First-principles data

We ran PET-MAD-S 1.6 (machine-learned potential) on Cd4HgSeTe4 in I-4 (remark: without LO-TO splitting) and found that its maximum zone-center phonon frequency (no LO-TO splitting) is 165 cm^-1.
When TeO2 in Fdd2 (+2% uniaxial strain along [010], other dimensions held) is calculated with SOGGA (remark: doubtful: it relaxed to a cell whose proportions differ from the given one's by over 8%), the energy relative to the unstrained structure is 2.401 meV/atom and the uniaxial stress (tension positive) is 2.816 GPa.
We ran SevenNet-l3i5+D3(BJ) (machine-learned potential) on monoclinic indium aluminum selenide (InAlSe3) in C2/m (under 3 GPa pressure) (remark: without LO-TO splitting) and found that its maximum zone-center phonon frequency (no LO-TO splitting) is 406 cm^-1.
We ran DFT-PBEsol on rhombohedral Cd4SnS4Te in R3m (remark: without LO-TO splitting) and found that its maximum zone-center phonon frequency (no LO-TO splitting) is 247 cm^-1.
We ran PBEsol+D3 on trigonal ordered AlAs0.5Sb0.5 in P3m1 and found that its electron effective mass is 0.10 mₑ.
We ran DFT-r2SCAN on rhombohedral cesium sodium lanthanum chloride (CsNa2LaCl6) in R3 and found that its static relative permittivity is 6.1.
We ran r2SCAN+rVV10 on scheelite-type BaWO4 in I41/a (+2.4% shear strain between [110] and [001]) and found that its energy relative to the unstrained structure is 0.883 meV/atom and its tangential stress is 0.714 GPa.
When orthorhombic Be2SbN3 in Cmc2_1 is calculated with PET-OMAD-S (machine-learned potential), the Hill-averaged shear modulus G_H is 118.8 GPa, the aggregate Young's modulus Y (VRH) is 288.8 GPa, the Poisson's ratio (Voigt–Reuss–Hill average) is 0.216, the polycrystalline longitudinal sound velocity is 7.940 km s⁻¹, the isotropic aggregate V_S is 4.779 km s⁻¹ and the elastic Debye temperature θ_D is 738.4 K.
We ran DFT-PBEsol on monoclinic Sr2YSbO6 in C2/m and found that its calculated minimum direct energy gap is 3.916 eV.
In experiments on unstrained MnTe (P63/mmc), the volume is 26.62 Å³/atom (diffraction). When orthorhombic manganese telluride (MnTe) in Cmc2_1 (biaxial ε_∥ = -1.2%, (100) plane) is calculated with DFT-PBEsol, the average volume per atom is 28.7 Å^3/atom.
We ran DFT-r2SCAN on monoclinic BeZn2Ge3As6 in C2 and found that its ⟨d_NN⟩ (Be site, 4-fold coordination) is 2.262 Å.
We ran DFT-r2SCAN on tetragonal lutetium cobalt germanide (LuCo2Ge2) in I4/mmm (ε_[001] = -3%, uniaxial) and found that its unit cell dimension a is 3.916 Å, its cell parameter along the c axis is 9.695 Å, its crystal density is 9.785 g/cc, its average distance from each atom to its closest neighbor is 2.441 Å, its minimum distance from Ge to its nearest neighbors is 2.294 Å and its maximum distance from Ge to its first-shell neighbors is 2.458 Å.
We ran vdW-DF on orthorhombic potassium sodium gold selenide (KNaAu2Se2) in Amm2 and found that its directional harmonic mean hole mass ⟨1/m_h*⟩⁻¹ is 0.927 mₑ.
When monoclinic Mg3ZnSe3Te in Pm is calculated with DFT-r2SCAN, the directional harmonic mean hole mass ⟨1/m_h*⟩⁻¹ is 0.423 mₑ.
We ran DFT-PBEsol on Na2AcYTe2S2 in P2/m (remark: doubtful) and found that its directional harmonic mean hole mass ⟨1/m_h*⟩⁻¹ is 0.518 mₑ.
When Ba2HfO4 in Pbam is calculated with WC (remark: doubtful: it includes the strain energy of another functional's geometry), the E_form is -3.10 eV per atom.
When rhombohedral ordered In0.75Al0.25Sb in R3m is calculated with HISS, the calculated minimum direct energy gap is 1.123 eV.
We ran DFT-PBEsol on monoclinic HfSi4C5 in Cm (fixed GeSi4C5 cell) (remark: doubtful: a control may not isolate what it is meant to, or may not be quite as described; without LO-TO splitting) and found that its maximum zone-center phonon frequency (no LO-TO splitting) is 929 cm^-1.
We ran DFT-PBEsol on orthorhombic zinc cadmium indium sulfide (Zn3Cd2In2S8) in F222 (biaxial ε_∥ = -2.4%, (001) plane) and found that its calculated band gap is 1.25 eV.
When tetragonal In2PBi in I-42d is calculated with PET-OMAD-S (machine-learned potential), the E_form is -0.04 eV per atom.
When tetragonal Hf2SiAsTe2 in P-4m2 is calculated with HSE12s, the calculated band gap is 0.00 eV.
When trigonal MnSeTe in P3m1 is calculated with rVV10, the lowest q = 0 optical phonon frequency ν_opt (minus sign if imaginary) is 105.9 cm^-1.
When trigonal intermetallic Pd2In3 in P-3m1 (uniaxial ε_[0001] = +2.4%, ε_⊥ = 0) is calculated with DFT-r2SCAN (remark: doubtful), the energy relative to the unstrained structure is 5.999 meV/atom.
We ran MACE-MPA-0 (machine-learned potential) on monoclinic HgTlInSnI4 in Cm and found that its average volume per atom is 42.1 Å^3/atom.
As measured, unstrained TaNO (C2/m) has an optical gap of 2.15 eV (roughly, at an unstated temperature). We ran DFT (LDA) on TaNO in C2/m (-0.8% biaxial strain in the (001) plane) and found that its calculated band gap is 2.13 eV.
When orthorhombic ruthenium germanide (Ru2Ge) in Immm is calculated with OFR2, the E_form is 0.09 eV per atom.
When CsHI2 in C2/c is calculated with DFT (LDA), the average volume per atom is 40.9 Å^3/atom.
We ran DFT-r2SCAN on trigonal gallium aluminum arsenide (Ga2AlAs3) in P3m1 and found that its unit cell dimension a is 4.011 Å, its cell parameter along the c axis is 9.820 Å, its crystal density is 4.749 g/cc and its average distance from each atom to its closest neighbor is 2.454 Å.
We ran rVV10 on monoclinic ordered Zr0.5Ti0.5Te2 in P2/m (biaxial ε_∥ = -1.2%, (100) plane) (remark: without LO-TO splitting) and found that its maximum zone-center phonon frequency (no LO-TO splitting) is 235 cm^-1.
We ran M06-SX on orthorhombic InAlPAs in Pmm2 and found that its calculated band gap is 1.83 eV.
When tetragonal intermetallic TiRuAl2 in P4/mmm is calculated with DFT-PBEsol, the E_form is -0.51 eV per atom.
We ran DFT-r2SCAN on tetragonal calcium copper platinum silicide (CaCuPtSi2) in I-4m2 ((001) plane strained biaxially by +2.4%, remaining dimensions unchanged) and found that its density of states within about 0.2 eV of the Fermi energy is 0.420 states/eV per atom, its energy relative to the unstrained structure is 14.00 meV/atom and its half-trace of the in-plane stress tensor (compression negative) is 5.303 GPa.